malayaite (CaSnSiO5) was studied in r2SCAN, where its Wulff shape elongation equals 1.03, its flatness of the equilibrium crystal shape equals 1.67, its fraction of the Wulff shape covered by the predominant {hkl} family equals 37 %, its area-averaged γ of the equilibrium crystal shape (ECS) equals 1.23 J/m^2, its 5 nm particle formation energy equals -2.622 eV per atom and its ECS sphericity equals 0.876.
Within r2SCAN, Ti2GaGe3 (Amm2) is found to have a mass density of 6.69 g/cm^3, a formation energy with respect to competing phases of 4 meV atom⁻¹, a cohesive energy per atom of 4.43 eV per atom and a density of states at the Fermi level of 0.31 per eV per atom.
Within r2SCAN, the (100) surface plane of cubic Ge1 Th1 (Fm-3m, No. 225) is found to have a surface energy γ of 0.9 J/m^2.
The (21-1) surface plane of monoclinic In2 Te6 Zn3 (C2, No. 5) was studied in r2SCAN+rVV10, where its surface energy γ equals 0.5 J/m^2.
Interstitial Be (Be_i) in olivine-type dicalcium germanate was studied in the study of a defect (r2SCAN, against HSE06's band edges), where its defect formation energy for a midgap Fermi level, minimized over the allowed atomic chemical potentials equals 0.98 eV and its energy to form the interstitial from its elemental reservoir at a mid-gap Fermi level equals -1.60 eV.
NaPO3 (P-1) was studied in r2SCAN, where its mean atomic volume equals 13 Å³ per atom. As measured, NaPO3 (P21/c) has a volume of 13.12 Å³/atom (diffraction).
Hf2Mn3Ir (P63/mmc) was studied in r2SCAN, where its mass density equals 12.42 g/cm^3, its formation energy with respect to competing phases equals 23 meV atom⁻¹, its cohesive energy per atom equals 5.39 eV per atom and its density of states at the Fermi level equals 0.68 per eV per atom.
Within r2SCAN+D4, rhombohedral yttrium dichloride (YCl2) (R3m, No. 160) is found to have a bulk modulus of 24 GPa.
monoclinic Cu1 S1 Sc1 Se1 (C2/m, No. 12) was studied in the study of doping limits (r2SCAN+rVV10, against HSE06's band edges), where its n-type Fermi-level pinning position below the conduction band edge equals 0.84 eV and its E_pin(p-type) − E_VBM equals 0.05 eV.
Within r2SCAN, the (10-11) surface of Zr5Ir3 (P6122) is found to have a surface energy γ of 2.0 J/m^2.
Within HSE06, rhombohedral octalithium stannate (Li8SnO6) (R-3, No. 148) is found to have a computed lowest direct bandgap of 6.03 eV, a computed band gap in the presence of spin-orbit coupling of 5.99 eV, a mass density of 3.46 g/cm^3 and a formation energy with respect to competing phases of -18 meV atom⁻¹.
Within HSE06, K2SiSeS2 (C2/m) is found to have a computed electronic band gap of 3.5 eV.
B2 MnNi (Pm-3m, No. 221) was studied in r2SCAN, where its Wulff shape elongation equals 1, its flatness of the equilibrium crystal shape equals 1, its area-averaged γ of the equilibrium crystal shape (ECS) equals 2.114 J/m^2, its 5 nm particle formation energy equals -0.087 eV per atom and its ECS sphericity equals 0.96.
tetragonal Cu1 Ga2 Te4 (I-42m, No. 121) was studied in r2SCAN, where its bulk modulus equals 36 GPa.
The (331) surface plane of cubic Gd2 Mo2 O7 (Fd-3m, No. 227) was studied in r2SCAN, where its surface energy γ equals 1.4 J/m^2.
Within r2SCAN, Heusler Ni2MnGe (Fm-3m, No. 225) is found to have a mass density of 8.48 g/cm^3, a formation energy with respect to competing phases of 24 meV atom⁻¹, a cohesive energy per atom of 4.39 eV per atom and a density of states at the Fermi level of 0.52 per eV per atom.
Within r2SCAN, the (101) surface plane of tetragonal Be2 Pt1 Ta2 (P4/mbm, No. 127) is found to have a vacuum work function of 4.1 eV.
Within r2SCANh, triclinic Cd8 Mg8 O15 S1 (P1, No. 1) is found to have a computed band gap in the presence of spin-orbit coupling of 2.63 eV, a mass density of 6.13 g/cm^3 and a formation energy with respect to competing phases of 133 meV atom⁻¹.
orthorhombic Ni3 Sn1 (Pmmn, No. 59) was studied in r2SCAN, where its mean atomic volume equals 13 Å³ per atom. As measured, Ni3 Sn1 (Fm-3m) has a volume of 13.37 Å³/atom (diffraction).
Within r2SCAN, orthorhombic Al4 Co1 Mg1 (Cmcm, No. 63) is found to have a bulk modulus of 89 GPa.
Within r2SCAN, the (10-2) surface of Al2Te4O11 (P21/c) (atoms: as cut, against: InP) is found to have an ionisation potential from a semi-local functional of 6.89 eV and a CBM depth below vacuum (semi-local functional) of 3.61 eV.
Within r2SCAN, Ca3SnTe4 (R-3m) is found to have a formation energy from the elements of -1.5 eV per atom.
Within r2SCAN, the (100) surface plane of orthorhombic calcium pyrotantalate (Ca2Ta2O7) (Imma, No. 74) is found to have a surface energy γ of 1.5 J/m^2.
orthorhombic Bi2 Ge1 O5 (Cmc2_1, No. 36) was studied in r2SCAN+rVV10, without spin-orbit coupling, averaged at 300 K, over all directions, where its ⟨m_h*⟩ equals 1.96 m_0.